Simulation summary

AuCuSc$_2$Te$_4$ in I$\bar{4}$2m was studied in r2SCAN, where its orientationally averaged effective hole mass (harmonic average) equals 0.893 m₀.

MnP-type WP in Pnma was studied in r2SCAN, where its average volume per atom equals 14.5 A^3/atom. Experiment gives it a volume of 14.39 Å³/atom (diffraction).